DFT results

When the (100) surface of CsK2OsO4 (space group I-4m2) (16.0 Å film) is calculated with DFT (r2SCAN), the IP is 3.23 eV.
We ran DFT (LDA) on monoclinic Cu3 Ni2 Y2 (space group C2/m) and found that its DOS within ~0.4 eV of E_F is 0.597 states/eV per atom.
When a substitutional selenium impurity at the tellurium site (Se(Te)) (next to 1 Sn, 1 Ti and 1 Zr) in monoclinic Sn1 Te8 Ti1 Zr2 (space group P2/m) (substitution level 1/16) is calculated with PET-OMat-S (machine-learned potential) (remark: doubtful: it includes the strain energy of another functional's geometry), the ΔE_sub is -0.52 eV.
We ran SevenNet-l3i5+D3(BJ) (machine-learned potential) on rhombohedral Gd7 I12 Ru1 (space group R-3) and found that its formation energy per atom is -1.52 eV/atom.
We ran HISS on a substitutional hafnium impurity at the neptunium site (Hf(Np)) in tetragonal Np1 Si3 (space group P4/mmm) (substitution level 1/8) (remark: doubtful) and found that its total spin magnetic moment of the cell is 3.392 μ_B.
When cubic Au1 Sn1 (space group Pm-3m) is calculated with MS0, the DOS within ~0.2 eV of E_F is 0.415 states/eV per atom and the Fermi velocity averaged over the Fermi surface is 13.23 10⁵ m/s.
We ran DFT (r2SCAN) on a substitutional zinc impurity at the iron site (Zn(Fe)) in tetragonal Al5 Fe1 Hf1 (space group P4/mmm) (substitution level 1/4) and found that its unit-cell parameter a is 4.112 Å, its unit-cell parameter c is 6.674 Å, its average distance from the dopant site to its 8 nearest neighbors is 2.517 Å and its relative change in volume per atom is 1.601 %.
When a substitutional iodine impurity at the tellurium site (I(Te)) in rock-salt InTe (substitution level 1/16) is calculated with PET-OMat-S (machine-learned potential), the ΔE_sub is -0.13 eV.
We ran hybrid DFT (HSE06) on a substitutional cadmium impurity at the scandium site (Cd(Sc)) in orthorhombic Ba1 Sc2 Te4 (space group Cmcm) (substitution level 1/8) and found that its calculated widest band gap in the vicinity of the Fermi level is 0.908 eV and its calculated energy gap between occupied and unoccupied states is 0.000 eV.
We ran PET-MAD-S 1.6+D3(BJ) (machine-learned potential) on a neutral calcium monovacancy (V(Ca)) (site 3 of 3) in orthorhombic Bi1 Ca4 N1 Se1 (space group Cmcm) (relative to the pure elements, supercell of 28 atoms) and found that its ΔE_f is 3.79 eV.
We ran DFT (r2SCAN) on monoclinic Fe1 Mn2 Pd8 Pt1 (space group Cm) and found that its mean interatomic distance between palladium and its 12 nearest neighbouring atoms is 2.749 Å.
We ran DFT (r2SCAN) on the (010) orthorhombic Au3 Cu1 Mg2 surface (space group Cmmm) (film thickness 20.2 Å) and found that its surface formation energy is 0.99 J/m^2.
We ran DFT (PBEsol) on a (110)-oriented slab of Ba2 Sr1 Zn1 (approximately 8 Å thick, with Rb on the outermost Ba sites) and found that its DOS within ~0.2 eV of E_F is 0.950 states/eV per atom.
We ran DFT (PBEsol) on the (010) monoclinic Cu1 La1 Sr1 Te3 surface (space group P21/m) (film thickness 6.6 Å) and found that its surface formation energy is 0.64 J/m^2.
We ran SevenNet-0 (machine-learned potential) on La3IrNi2Zn3 (space group P-62m) and found that its bulk modulus B is 79 GPa.
When a neutral arsenic monovacancy (V(As)) (site 2 of 2) in triclinic As1 S1 Se1 (space group P1) (relative to the pure elements, supercell of 36 atoms) is calculated with rVV10 (remark: doubtful), the ΔE_f is 1.03 eV.
We ran MACE-MPA-0+D3(BJ) (machine-learned potential) on tetragonal Bi1 In1 Pt2 Ti2 (space group I-42d) and found that its formation energy per atom is -0.55 eV/atom.
We ran PET-OMat-S (machine-learned potential) on orthorhombic Al1 Cu4 Ga5 Sc2 (space group Cmmm) and found that its mean atomic volume is 15.8 Å³/atom.
We ran DFT (PBEsol) on the (100) tetragonal ordered ZrIn0.5Al0.5 surface (space group I4/mmm) (film thickness 6.5 Å) and found that its surface formation energy is 1.55 J/m^2.
We ran DFT (r2SCAN) on the (11-20) surface of Ni3GeSi (space group P-6m2) (9.5 Å film) and found that its surface formation energy is 1.71 J/m^2.
We ran PET-OMat-S (machine-learned potential) on Ru6Pt4CuNiAl4 (space group I4/mmm) and found that its v_t (polycrystal) is 2.958 km s⁻¹ and its θ_D^el is 408.1 K.
We ran PET-OMat-S (machine-learned potential) on Al substituting for Cd (site 3 of 3) in MgCd7Te8 (space group I-42m) (1 in 14) and found that its ΔE_sub is 0.45 eV.
We ran rMS-RPBEl on the (100) tetragonal ordered Hg0.6Zn0.4Te surface (space group I-4m2) (film thickness 8.9 Å) and found that its IP is 4.87 eV.
When the neutral tin self-interstitial (Sn(i)) in tetragonal Ga3 Pt4 Sn1 Sr2 (space group P-4m2) (calculated in a cell of 30 atoms) is calculated with HISS (remark: doubtful: a label or description may not fit the structure that was computed), the DOS within ~0.4 eV of E_F is 0.337 states/eV per atom.
When a substitutional chromium impurity at the nickel site (Cr(Ni)) in rhombohedral Ba3 Ni1 O4 (space group R-3c) (substitution level 1/4) is calculated with hybrid DFT (HSE06), the calculated energy gap between occupied and unoccupied states is 1.411 eV, the total spin magnetic moment of the cell is 8 μ_B and the maximum site-projected spin moment is 1.709 μ_B.
When Nb substituting for Mo (next to 4 S and 2 Se) in MoVS3Se (space group P1) (1 in 4) is calculated with rVV10, the ΔE_sub is -0.50 eV.
When a substitutional molybdenum impurity at the iron site (Mo(Fe)) in tetragonal C2 Fe1 Sc1 (space group P4/nmm) (substitution level 1/8) is calculated with DFT (r2SCAN), the DOS within ~0.4 eV of E_F is 0.415 states/eV per atom, the spin polarization near the Fermi level is -22.06 %, the total spin magnetic moment of the cell is 9.164 μ_B and the maximum site-projected spin moment is 1.790 μ_B.
We ran DFT (PBEsol) on tetragonal Sc1 Si1 Sm1 (space group I4/mmm) and found that its mean atomic volume is 23.5 Å³/atom. Experiment gives it a volume of 23.48 Å³/atom (diffraction).
We ran WC on triclinic Ge2 S1 Se7 Si1 Sn1 (space group P1) (remark: doubtful: it includes the strain energy of another functional's geometry) and found that its formation energy per atom is -0.29 eV/atom.
We ran r2SCAN+rVV10 on tetragonal Ba1 Ca1 Pt1 (space group P4/nmm) (remark: doubtful) and found that its DOS within ~0.2 eV of E_F is 0.471 states/eV per atom.
When Cd2HgMgTe4 (space group P1) is calculated with PET-OMat-S+D3(BJ) (machine-learned potential), the mean atomic volume is 34.4 Å³/atom.
We ran DFT (LDA) on the (110) cubic Mn1 Ta1 surface (space group Pm-3m) (film thickness 6.4 Å) and found that its magnetization M is 0.34 μ_B/atom.